Computed values

crystal, space group, system, lab value, theory, remark, result
CoFe7Ni5Pt, "P4mm, no. 99", -, -, PBEsol, -, theoretical density 9.918 g cm⁻³; nearest-neighbor distance averaged over all atoms 2.479 Å; lattice constant a 2.534 Å; length of lattice vector c 24.48 Å; mean Pt-site bond distance (CN = 12) 2.618 Å
2H-Se2V, -, -, -, PBE+D3(BJ), -, theoretical density 6.027 g cm⁻³; nearest-neighbor distance averaged over all atoms 2.479 Å; lattice constant a 3.294 Å; length of lattice vector c 12.25 Å; shortest interatomic distance involving V 2.479 Å
HfNb, "P21/m, no. 11", -, -, PBEsol, -, theoretical density 11.59 g cm⁻³; nearest-neighbor distance averaged over all atoms 2.833 Å; lattice constant a 2.991 Å; length of lattice vector b 4.637 Å; length of lattice vector c 5.747 Å; β (conventional cell) 102.7 °
Ge2ZrO6, Immm, -, -, r2SCAN, -, theoretical density 6.132 g cm⁻³; nearest-neighbor distance averaged over all atoms 1.935 Å; lattice constant a 3.904 Å; length of lattice vector b 4.929 Å; length of lattice vector c 9.357 Å; mean Ge-site bond distance (CN = 8) 2.116 Å
Ge3O9SnTi2, "P4/mmm, no. 123", -, -, PBE, -, theoretical density 5.217 g cm⁻³; nearest-neighbor distance averaged over all atoms 2.098 Å; lattice constant a 3.948 Å; length of lattice vector c 11.77 Å; mean Ge-site bond distance (CN = 12) 2.787 Å
Ba2BiO6Ta, "Amm2, no. 38", started as Cm, -, PBEsol, -, theoretical density 7.571 g cm⁻³; nearest-neighbor distance averaged over all atoms 2.149 Å; lattice constant a 8.309 Å; length of lattice vector b 6.278 Å; length of lattice vector c 6.395 Å; shortest interatomic distance involving Bi 2.236 Å
AgBi2, "P21/m, no. 11", -, -, PBEsol, -, theoretical density 10.50 g cm⁻³; nearest-neighbor distance averaged over all atoms 3.040 Å; lattice constant a 6.281 Å; length of lattice vector b 4.431 Å; length of lattice vector c 6.281 Å; β (conventional cell) 107.9 °
Ge3N8Zr3, "R3, no. 146", -, -, PBEsol, -, theoretical density 5.735 g cm⁻³; nearest-neighbor distance averaged over all atoms 1.898 Å; lattice constant a 9.413 Å; length of lattice vector c 6.834 Å; mean Zr-site bond distance (CN = 4) 2.115 Å
ordered CdSe0.5Te0.5, "P-4m2, no. 115", -, -, PBEsol, -, theoretical density 5.749 g cm⁻³; nearest-neighbor distance averaged over all atoms 2.695 Å; lattice constant a 4.457 Å; length of lattice vector c 6.273 Å; shortest interatomic distance involving Cd 2.664 Å
Co3Mo, "Pm-3m, no. 221", -, -, PBEsol, -, theoretical density 10.20 g cm⁻³; nearest-neighbor distance averaged over all atoms 2.504 Å; lattice constant a 3.541 Å; mean Mo-site bond distance (CN = 12) 2.504 Å
Ga2SeS, P-6m2, -, -, PBE+D3(BJ), doubtful, theoretical density 4.552 g cm⁻³; length of lattice vector c 15.57 Å
CoAgB2, Amm2, -, -, PBEsol, -, theoretical density 7.986 g cm⁻³; nearest-neighbor distance averaged over all atoms 1.918 Å; lattice constant a 2.978 Å; length of lattice vector b 3.038 Å; length of lattice vector c 8.659 Å; first-shell ⟨d⟩ at the Ag site 2.280 Å
Al2N4ScY, "Fmmm, no. 69", -, -, PBEsol, -, theoretical density 4.738 g cm⁻³; nearest-neighbor distance averaged over all atoms 2.111 Å; lattice constant a 6.281 Å; length of lattice vector b 8.697 Å; length of lattice vector c 12.52 Å
HfN2W, "P-6, no. 174", -, -, PBE, -, theoretical density 13.80 g cm⁻³; nearest-neighbor distance averaged over all atoms 2.074 Å; lattice constant a 5.269 Å; length of lattice vector c 5.860 Å; first-shell ⟨d⟩ at the W site 2.090 Å
ferroelectric LiO3Ta, -, -, "density = 7450 kg/m³ (single crystal, trigonal 3m), a = 5.154, c = 13.783 Å (single crystal)", PBE, -, theoretical density 7.226 g cm⁻³; nearest-neighbor distance averaged over all atoms 1.956 Å; lattice constant a 5.193 Å; length of lattice vector c 13.93 Å; shortest interatomic distance involving Ta 1.929 Å
InGaScSb3, I4mm, -, -, PBE, -, theoretical density 5.998 g cm⁻³; nearest-neighbor distance averaged over all atoms 2.894 Å; lattice constant a 4.043 Å; length of lattice vector c 20.15 Å; mean Sb-site bond distance (CN = 5) 2.948 Å
ordered AlTe0.5Se0.5, "P63mc, no. 186", -, -, r²SCAN+D3(BJ), -, theoretical density 3.861 g cm⁻³; nearest-neighbor distance averaged over all atoms 2.544 Å; lattice constant a 3.911 Å; length of lattice vector c 16.92 Å; mean Al-site bond distance (CN = 4) 2.560 Å
BInN4Sc2, "R-3m, no. 166", -, -, PBEsol, -, theoretical density 5.606 g cm⁻³; nearest-neighbor distance averaged over all atoms 2.132 Å; lattice constant a 3.091 Å; length of lattice vector c 29.16 Å; mean B-site bond distance (CN = 6) 2.015 Å
θ-Al2O3, -, -, "density = 3.56 g/cm³ (θ, monoclinic), a = 11.854, b = 2.904, c = 5.622 Å (neutron powder diffraction, on the paper's own axes)", PBEsol, -, theoretical density 3.593 g cm⁻³; nearest-neighbor distance averaged over all atoms 1.791 Å; lattice constant a 11.81 Å; length of lattice vector b 2.919 Å; length of lattice vector c 5.634 Å; β (conventional cell) 104.1 °
CaCdO6Si2, "C2/c, no. 15", -, -, LDA, -, theoretical density 4.286 g cm⁻³; nearest-neighbor distance averaged over all atoms 1.738 Å; lattice constant a 9.981 Å; length of lattice vector b 9.297 Å; length of lattice vector c 5.211 Å; β (conventional cell) 102.4 °
Ge2TaTi, "P4/mmm, no. 123", -, -, PBEsol, -, theoretical density 9.787 g cm⁻³; nearest-neighbor distance averaged over all atoms 2.756 Å; lattice constant a 3.361 Å; length of lattice vector c 5.618 Å; mean Ge-site bond distance (CN = 12) 2.869 Å
4H-MnO3Sr, -, -, "a = 5.443, c = 9.07 Å (4H)", PBEsol, not the ground state, theoretical density 5.486 g cm⁻³; nearest-neighbor distance averaged over all atoms 2.048 Å; lattice constant a 5.423 Å; length of lattice vector c 9.060 Å; shortest interatomic distance involving Mn 1.873 Å
W, "Im-3m, no. 229", -, "density = 19.3 g/cm³ (cubic), a = 3.16 Å (powder, Debye-Scherrer X-ray diffraction)", PBEsol, -, theoretical density 19.45 g cm⁻³; nearest-neighbor distance averaged over all atoms 2.732 Å; lattice constant a 3.154 Å; mean W-site bond distance (CN = 8) 2.732 Å
GeMgO8V2, "Amm2, no. 38", -, -, PBE, -, theoretical density 3.805 g cm⁻³; nearest-neighbor distance averaged over all atoms 1.783 Å; lattice constant a 5.974 Å; length of lattice vector b 5.509 Å; length of lattice vector c 8.667 Å; mean Ge-site bond distance (CN = 4) 1.808 Å
AsAuClP, "R3m, no. 160", -, -, PBEsol, -, theoretical density 6.512 g cm⁻³; nearest-neighbor distance averaged over all atoms 2.552 Å; lattice constant a 3.932 Å; length of lattice vector c 19.33 Å; mean P-site bond distance (CN = 7) 2.725 Å
Au5In3S4, "C2/m, no. 12", -, -, PBE, -, theoretical density 7.759 g cm⁻³; nearest-neighbor distance averaged over all atoms 2.494 Å; lattice constant a 15.21 Å; length of lattice vector b 6.125 Å; length of lattice vector c 6.750 Å; β (conventional cell) 97.08 °
Hf3SnO8, Amm2, -, -, PBE, -, theoretical density 9.358 g cm⁻³; nearest-neighbor distance averaged over all atoms 2.052 Å; lattice constant a 3.584 Å; length of lattice vector b 7.252 Å; length of lattice vector c 10.68 Å; mean Sn-site bond distance (CN = 4) 2.063 Å
CdSSeSn, "R3m, no. 160", -, -, PBEsol, -, theoretical density 6.148 g cm⁻³; nearest-neighbor distance averaged over all atoms 2.798 Å; lattice constant a 4.052 Å; length of lattice vector c 19.49 Å; mean Cd-site bond distance (CN = 6) 2.787 Å
half-Heusler BiDyPt, -, +1% biaxial strain in the (001) plane, -, PBE, -, theoretical density 11.95 g cm⁻³; nearest-neighbor distance averaged over all atoms 2.946 Å; shortest center-to-vertex distance in the Dy coordination polyhedron 2.946 Å; distance from dysprosium to the furthest atom in its first coordination sphere 2.946 Å
CFe2NTi4, "P-3m1, no. 164", -, -, PBEsol, -, theoretical density 5.938 g cm⁻³; nearest-neighbor distance averaged over all atoms 2.193 Å; lattice constant a 2.924 Å; length of lattice vector c 12.43 Å; mean Fe-site bond distance (CN = 12) 2.724 Å
rock-salt OZn, -, -, "density = 6.91 g/cm³ (rock salt), a = 4.275 Å (rocksalt, powder, 298 K, quenched to 1 bar, X-ray diffraction)", PBE+D3(BJ), -, theoretical density 6.845 g cm⁻³; lattice constant a 4.290 Å
ordered Ta0.4Nb0.6P, "Immm, no. 71", -, -, r2SCAN, -, theoretical density 8.076 g cm⁻³; nearest-neighbor distance averaged over all atoms 2.470 Å; lattice constant a 3.525 Å; length of lattice vector b 4.981 Å; length of lattice vector c 18.63 Å; mean P-site bond distance (CN = 6) 2.551 Å